Simulation summary

crystal	symmetry	experiment	functional	remark	ΔE_f [eV/atom]
Sn2SbNbO6	P4/mmm	-	DFT (LDA)	doubtful: it includes the strain energy of another functional's geometry	-1.72
GaAl2BN4	Ama2	-	DFT-PBE	-	-0.95
Hf3Ru2	P6_3/m	-	PET-MAD-S 1.6 (machine-learned potential)	-	-0.26
ordered Hf0.5Ti0.5O2	P-4m2	HfTiO4 (orthorhombic alpha-PbO2 type, disordered, Pbcn): formation enthalpy -2034 kJ/mol (powder, 298 K, oxide-melt solution calorimetry with tabulated oxide enthalpies)	LAK	doubtful: it includes the strain energy of another functional's geometry	-3.55
Mg2Zn3Se5	R3m	-	MACE-MPA-0 (machine-learned potential)	-	-0.93
Ba2BiTaO6	R-3	-	RPBE	-	-2.37
YAl5N6	R32	-	DFT (LDA)	-	-1.77
Pt3Cd3Al2	Pmm2	-	DFT-PBE	-	-0.36
ZrMo2N3	Immm	-	MS2	doubtful: it includes the strain energy of another functional's geometry	-0.70
Sc2InGaO6	R3	-	DFT (LDA)	-	-2.96
TaPtS4	P2/m	-	PET-OMat-S (machine-learned potential)	doubtful: it includes the strain energy of another functional's geometry	-0.57
PtNi	P-3m1	PtNi (P4/mmm): formation enthalpy -19 kJ/mol (298 K, calorimetry)	SevenNet-l3i5 (machine-learned potential)	-	0.10
CsCl-type HfRu	-	formation enthalpy -183.6 kJ/mol (calorimetry)	DFT-PBE	-	-0.79
WVS3Te	Pmn2_1	-	DFT (LDA)	doubtful: it includes the strain energy of another functional's geometry	-0.80
MgCuZn2O4	Cm	-	MACE-MPA-0 (machine-learned potential)	-	-1.59
LaYAl2S6	R32	-	vdW-DF-cx	-	-1.84
RuCoIrSi6	P3m1	-	DFT-PBE	-	-0.39
CuAgBrI	R3m	-	DFT-PBE	-	-0.34
Hf2ZrNbN4	Pmm2	-	MACE-MPA-0 (machine-learned potential)	-	-1.61
ZrS2	P-3m1	formation enthalpy -135.3 kcal/mol, or -1.956 eV/atom (298 K)	DFT (LDA)	doubtful: it includes the strain energy of another functional's geometry	-1.70
Cd3HgSe4	R-3m	-	DFT (LDA)	doubtful: it includes the strain energy of another functional's geometry	-0.35
SnPb2SeTe2	P3m1	-	PET-OMat-S (machine-learned potential)	doubtful: it includes the strain energy of another functional's geometry	-0.41
SnZnSeTe	R3m	-	DFT (LDA)	doubtful: it includes the strain energy of another functional's geometry	-0.28
ordered In0.25Ga0.75Se	P3m1	-	r2SCAN+D3(BJ)	-	-0.66
CdSnTe2	P4mm	-	SevenNet-0 (machine-learned potential)	doubtful: it includes the strain energy of another functional's geometry	-0.18
Sr3NbTi2O9	P4/mmm	-	DFT (r2SCAN)	doubtful: it includes the strain energy of another functional's geometry	-3.39
WMoS4	Pmn21	-	DFT (LDA)	-	-0.89
K4PCl	P-6m2	-	PET-MAD-S 1.6 (machine-learned potential)	-	-0.92
HgZn2In	F-43m	-	DFT (LDA)	-	0.19
ZrHfCN	R3m	-	RPBE	doubtful: it includes the strain energy of another functional's geometry	-1.40
In7PAs6	R3	-	WC	doubtful: it includes the strain energy of another functional's geometry	-0.20
NiSbS2Te2	P-6m2	-	DFT-PBEsol	-	0.01